Simulation summary

CdAs2O6 (P-31m) by DFT-PBEsol -> D_calc 5.899 g/cm^3, mean NN distance 1.902 Å, unit-cell edge length a 4.880 Å, cell parameter along the c axis 4.889 Å, mean Cd-site bond distance (CN = 6) 2.312 Å; vs experiment: a = 4.827, c = 4.866 Å (293 K, diffraction)